Computed values

compound; space group; system; lab value; method; remark; result
Ta at the Σ = 9 (114)[1-10] symmetric tilt grain boundary in bcc Mo; -; substitutional at Mo site, 1.19 solute atoms/nm²; -; r2SCAN meta-GGA; -; "shortest Ta-Mo distance 2.72 Å; Bader charge of the Ta solute 0.85 e; expansion normal to the boundary, relative to the clean one 0.01 Å"
gaseous SiH3F; -; p = 10 Pa, p(N2) = 100 Pa; -; unimolecular rate theory on CCSD(T)//PBE0-D3(BJ); the same calculation in ωB97M-V missed its lab check on main-group rates; "log10 of the total one-step unimolecular decomposition rate in s⁻¹ (100 °C) -26.4; log10 of the total one-step unimolecular decomposition rate in s⁻¹ (200 °C) -18.2; log10 of the total one-step unimolecular decomposition rate in s⁻¹ (300 °C) -12.8; log10 of the total one-step unimolecular decomposition rate in s⁻¹ (400 °C) -9.1; temperature at which the total one-step unimolecular decomposition rate reaches 0.01 s⁻¹ 760 °C"
Au_5 adsorbed on the (2×2) O(hcp)/Ru(0001) surface at 0.25 ML O coverage; -; minimum-energy configuration found, non-reacted with the surface; -; r²SCAN+rVV10; "this method missed its lab check; a larger cell may hold a lower, longer shape; the slab's magnetism may be an artefact"; "binding energy per atom against isolated adatoms (positive if bound) 0.20 eV; energy to detach one atom as an isolated adatom 0.22 eV; energy per atom relative to the bulk metal 0.40 eV; binding energy per atom against free atoms (positive if bound) 3.41 eV; energy to split into adsorbed clusters of 3 and 2 atoms 0.40 eV"
reaction SiN(C(CH3)(NCH(CH3)2))(CH(CH3)2)* → iPr-amd* + Si* on Co(0001); -; iPr-amd: N,N'-diisopropylacetamidinate; -; rev-vdW-DF2; not checked against measurements; reaction energy (each species adsorbed separately) 0.10 eV
aqueous W-O scission with OH⁻ as the etching species (WO2(OH)-OWO2OH cluster for WO3); -; no further explicit waters, etchant at 1 mol/L, hydrolysis; -; ωB97M-V/SMD//B3LYP-D4; "this method missed its lab check; the metal has fewer neighbors than in many solids, so may react far more easily than its film; the metal may hold too few waters; with so few waters the separated reactants lie too high, so the etchant seems too reactive; ωB97M-V's barriers on metals are below measured ones; forms with a further bridge, which can be much lower, were left out"; "gas-phase electronic part of the Gibbs energy barrier at 25 °C -17.9 kJ/mol; continuum solvation part of the Gibbs energy barrier at 25 °C 32.4 kJ/mol; zero-point part of the Gibbs energy barrier at 25 °C -2.6 kJ/mol; thermal enthalpy part of the Gibbs energy barrier at 25 °C -2.5 kJ/mol; entropic (-TΔS) part of the Gibbs energy barrier at 25 °C 7.0 kJ/mol"
a-Al2O3-coated a-InGa3Zn2O8; -; "Al atom (bonded to 4 O at 1.75 to 1.78 Å; 4.2 Å into the amorphous Al2O3 from the interface) in a stack"; -; PBEsol ΔSCF on HSE06 geometries; "atoms' shifts narrowly missed their lab check; one small model of the interface; the frozen core made Al's shifts 12% off in test molecules"; "core-level Al 2p binding-energy shift (relative to the mean line inside the amorphous Al2O3) -0.36 eV; initial-state part of the Al 2p shift (relative to the mean line inside the amorphous Al2O3) -0.43 eV; final-state (screening) part of the Al 2p shift (relative to the mean line inside the amorphous Al2O3) 0.07 eV"
self-trapped holes (a peroxide at charge +2) in amorphous In-Ga-Zn oxide (In:Ga:Zn = 1:3:2); -; on atoms within a few Å of an O site at the top of the valence band, originally bonded to Zn at 1.90 Å, Zn at 1.91 Å, In at 2.06 Å; -; r2SCAN meta-GGA; "a learned potential made the glass; not checked against measurements, and a related check on crystals missed; one site in one model; the holes would rather be in the valence band"; "transition level below conduction band (+2/0) 1.97 eV; transition level above valence band (+2/0) -0.33 eV"
one Bi atom on a free-standing octahedral (1T) HfSe2 monolayer missing one Se atom from the upper face and a nearest Se atom from the lower face; -; adsorption site, 46-atom periodic sheet; -; r²SCAN+rVV10; the spin state depends on the k-mesh; "highest filled level relative to the vacuum (on the atom's side) -5.03 eV; lowest empty level relative to the vacuum (on the atom's side) -4.87 eV"
isolated slab with 8 metal-atom layers built from bulk ferroelectric Pca21 Hf0.5Zr0.5O2 in the (010) orientation; -; polar direction c, Hf/Zr/Hf/Zr plane sequence, each surface loses 2 O per 27 Å² cell and gains 2 F per O lost; -; HSE06 on r²SCAN+rVV10 geometries; "not checked against measurements; the k-mesh can miss a band edge"; electron affinity (from the bulk band edge, mean of both faces) 2.87 eV
AlN; -; H in an interstitial position, charge 0, spin 1/2, about C3v symmetry, nucleus: Al with 4 N at 1.89 to 1.92 Å and 1 H at 1.97 Å, 1.97 Å from the atom with the most spin, mean of 3 alike; -; HSE06 hybrid DFT; "this charge is never the stable one; the isotropic part lacks core polarization"; "isotropic ²⁷Al hyperfine coupling a -12.9 MHz; axial ²⁷Al hyperfine coupling b (A∥ = a + 2b) 1.39 MHz"
4H-SiC; P6_3mc, no. 186; carbon–silicon divacancy, hk pair with h on the Si sublattice and k on the C sublattice, net magnetic moment 1 μB when the charge is +1 and 2 μB when it is 0; -; HSE06 hybrid DFT; "the spin is unsure; may be a broken-symmetry spin state; such barriers missed their lab check, and real ones can be far lower"; "classical capture barrier from the configuration-coordinate curves (hole capture at charge 0) 0.58 eV; Marcus capture barrier (hole capture at charge 0) 0.55 eV"
ZnO; -; defect pair of a Cu substitutional on Zn and a N substitutional on O, charge 0, spin 1, about C1 symmetry, nucleus: Cu with 1 N at 1.82 Å and 3 O at 1.98 to 2.02 Å, part of the defect and with the most spin; -; PBEsol on HSE06 geometries; not checked against measurements; quadrupole coupling eQVzz/h of ⁶³Cu -77.5 MHz
clean Cu(111); -; "(cyclopentadienyl)tris(dimethylamido)hafnium adsorbed on a full inhibitor layer of 2,2,6,6-tetramethyl-3,5-heptanedione (enol) (bound by Hthd → C11H19O2* + ½ H2; 1.3 per nm²), in-plane cell area 1.48 nm², pressure of the gas 10 Pa"; -; transition-state theory on rev-vdW-DF2//r²SCAN+rVV10; "not checked against measurements; the inhibitors move aside, over an unknown barrier; with estimated vibrations"; log10 of the equilibrium fractional coverage by the intact molecule, ignoring reactions (250 °C) -8.6
OH-terminated amorphous Ta2O5 (4.7 OH nm⁻²); -; "reaction [C2H5O]* + Ru(EtCp)2 → EtCp* + [C2H5O]Ru(EtCp) (Ru(EtCp)2 = bis(ethylcyclopentadienyl)ruthenium) at a full inhibitor layer of ethanol (bound by EtOH + OH* → C2H5O* + H2O; 4.7 per nm²), in-plane cell area 1.27 nm², pressure of the gas 10 Pa"; -; transition-state theory on HSE06-D3(BJ)//r²SCAN+rVV10; "not checked against measurements; from a constrained structure, not a true saddle; one patch of a glass that a learned potential made; the products lie above the transition state; the slab has a lower form; with estimated vibrations"; "Arrhenius activation energy of the reaction from the adsorbed state (250 °C) 2.88 eV; log10 of the rate constant of the reaction from the adsorbed state in s⁻¹ (250 °C) -15.7; log10 of the reaction probability per collision (250 °C) -28.4"
a-In–Ga–Zn–O with cation ratio In:Ga:Zn = 3:1:1; -; O atom (bonded to 3 In and 1 Ga at 1.94 to 2.30 Å), quenched, defect-free, sample ID 2; -; HSE06 on r²SCAN geometries; "such values missed their lab check; a learned potential made the glass"; quadrupole coupling C_Q of ¹⁷O 2.17 MHz
amorphous In2O3; -; "O atom (bonded to 4 In; 3.20 Å from the defect) at an O vacancy (charge +2; the missing O was bonded to 4 In; nearest metals In at 2.2 Å, In at 2.5 Å, In at 2.9 Å, In at 3.0 Å and In at 3.6 Å)"; -; r2SCAN meta-GGA; "such values missed their lab check; a learned potential made the glass"; "quadrupole coupling C_Q of ¹⁷O 2.89 MHz; field-gradient asymmetry η 0.43"
tetragonal (P42/nmc) Hf0.5Zr0.5O2 with N on 3.12% of the anion sites and compensating vacancies on 1.56% of the O sites; -; stress-free, one quasi-random Hf16Zr16O61N2 cell; -; r²SCAN+rVV10; -; "effective coordination number of N 3.9; mean bond length of N 2.160 Å"
CH4* dissociation to CH3* + H* at the (111) surface of iridium; -; -; -; r²SCAN+rVV10//rev-vdW-DF2; the same calculation in rev-vdW-DF2 missed its lab check; "activation barrier from the adsorbed reactant 0.50 eV; energy of the transition state relative to the gas-phase reactant 0.31 eV"
D022 Al3Ta; -; -; volume = 15.75 Å³/atom (293 K, diffraction); rev-vdW-DF2; -; volume 15.8 Å³ per atom
the gas-phase reaction PH3 → PH2 + H; -; -; -; optB88-vdW//PBE0-D3(BJ); -; reaction enthalpy at 298 K 341.1 kJ/mol
oxygen vacancy (V_O) in amorphous InGaZnO4 quenched at 3 K/ps; -; sample #7 (168 atoms), Fermi level at the CBM, relative to ½O2; -; HSE06 (relaxed in HSE06); "a learned potential made the glass; not checked against measurements"; "formation energy at the most stable site (charge +2) 2.78 eV; formation energy at the most stable site (charge 0) 2.38 eV"
beta-Si3N4; -; Sb substitutional on N, N site type: 3 × Si at mean 1.74 Å, spin polarization 1 μB at q = -1 and 0 μB at q = -2, metastable minimum used for q = -2; -; HISS; "it has rearranged away from the named sites; one charge is never the lowest (negative U); from an extrapolated curve; such barriers missed their lab check, and real ones can be far lower"; classical capture barrier from the configuration-coordinate curves (hole capture at charge -2) 2.36 eV
gas-phase dissociative ionization e⁻ + GeMe3(NCO) → GeMe2(NCO) + CH3⁺ + 2 e⁻; -; -; -; B2GP-PLYP-D3(BJ)//ωB97X-D3(BJ); not checked against measurements; thermochemical threshold energy at 0 K 13.16 eV
CaAg2; Imma, no. 74; structure optimized with r2SCAN, axes chosen so that c > b > a; -; DFT (PBEsol); -; mean Fermi velocity 8.18 ×10⁵ m/s